We ran PBE+D3(BJ) on a 2D sheet of diphosphorus trisulfide (space group P-1) (thickness of 2 layers) and found that its average nearest-neighbor distance is 2.136 Å, its thickness excluding van der Waals radii is 7.139 Å and its average spacing between adjacent layers is 4.776 Å. We ran PBE on the rutile-type chromium dioxide (0 0 1) surface (film 7.2 angstroms in thickness) and found that its maximum spin magnetic moment on a single atom is 2.667 μ_B. We ran PBE on ScGaO3 (space group R3c) and found that its energy of mixing ΔE_mix (reference states: Sc2O3 and Ga2O3, both in space group R-3c) is 27.05 meV per atom. We ran PBE+D3(BJ) on NaAlSi (space group P4/nmm) and found that its computed Eg is 0.0 eV. In the lab, NaAlSi (P4/nmm) shows a band gap of 0 eV (a metal, no gap). When the InGa2AsSb2 (11-20) surface (space group P3m1) (film 6.6 angstroms in thickness) is calculated with PBE, the ionization potential is 4.8 eV. We ran MACE-MPA-0 (machine-learned potential) on the LaOs2Si2 (1 0 0) surface (space group I4/mmm) (film 4.2 angstroms in thickness) and found that its surface energy σ is 1.9 J/m2. We ran r2SCAN on the titanium dioxide (0 0 1) surface (space group Pnma) (film 9.0 angstroms in thickness) and found that its surface energy σ is 0.8 J/m2. As measured, TiO2 (rutile, P42/mnm) has a mean surface energy of 2.2 J/m² (calorimetry). We ran PBEsol on thortveitite-type cadmium pyrovanadate and found that its computed Eg is 2.4 eV. When the CaCo2P2 (1 0 0) surface (space group I4/mmm) (film 7.6 angstroms in thickness) is calculated with PBEsol, the surface energy σ is 1.5 J/m2. We ran PET-OMAD-S (machine-learned potential) on the palladium silicide (10-10) surface (space group P-62m) (film 16.7 angstroms in thickness) and found that its surface energy σ is 1.7 J/m2. When the (11-20) surface of Si3CGe2 (space group P3m1) (3.6 Å film) is calculated with PBEsol, the ionization potential is 4.9 eV. We ran HSE06 on a 2D sheet of ordered W0.5Mo0.5Te2 (space group Cm) (thickness of 2 layers) and found that its computed Eg is 1.4 eV. We ran HSEsol on ordered AgAl0.5Ga0.5O2 (space group P2/m) and found that its computed Eg is 2.4 eV. We ran PBEsol on the orthorhombic nickel germanide (0 0 1) surface (space group Pnma) (film 5.8 angstroms in thickness) (remark: doubtful: it includes the strain energy of another functional's geometry) and found that its surface energy σ is 1.5 J/m2. We ran PBE on the Cu3Au-type La3In (1 1 1) surface (film 8.8 angstroms in thickness) and found that its surface energy σ is 0.7 J/m2. We ran r2SCAN on the ReSTe (0 0 1) surface (space group F-43m) (film 5.0 angstroms in thickness) and found that its surface energy σ is 0.6 J/m2. We ran PBEsol on the α-manganese telluride (11-20) surface (film 6.3 angstroms in thickness) (remark: not the ground state) and found that its electronic DOS in a window of about ±0.4 eV centered on the Fermi energy is 0.650 states/eV per atom, its spin polarization near EF is -2.97 % and its maximum spin magnetic moment on a single atom is 3.942 μ_B. When S substituting for N in WC-type NbN (space group P-6m2) (25% S) is calculated with PBEsol, the electronic DOS in a window of about ±0.4 eV centered on the Fermi energy is 0.265 states/eV per atom. We ran r2SCAN on a neutral interstitial H atom in willemite-II silicon nitride (supercell of 28 atoms) and found that its computed widest band gap in the vicinity of the Fermi level is 4.652 eV and its computed HOMO-LUMO energy gap ΔEHL is 0.000 eV. Experiment gives undoped Si3N4 (amorphous) a band gap of 5.0 eV (approximate value). When the CaZn2Sb2 (11-20) surface (space group P-3m1) (film 8.8 angstroms in thickness) is calculated with PBEsol, the surface energy σ is 0.5 J/m2. We ran PBE on Si2GeO6 (space group C222) and found that its heat of formation is -2.4 eV/atom. When a neutral C vacancy (3-fold site) in ZrSiC2 (space group P6_3mc) (supercell of 32 atoms) is calculated with HSE06 (remark: doubtful), the net spin magnetic moment per cell is 0.500 μ_B and the maximum spin magnetic moment on a single atom is 0.054 μ_B. We ran PBE on a neutral Sn vacancy in TaSnSe4 (space group P-3m1) (supercell of 24 atoms) and found that its electronic DOS in a window of about ±0.4 eV centered on the Fermi energy is 0.619 states/eV per atom. When substitutional Al on the Si site in Mg2HfSiAs4 (space group I-4) (1 of 4 replaced) is calculated with PET-OMat-S (machine-learned potential), the energy of substitution is -0.4 eV.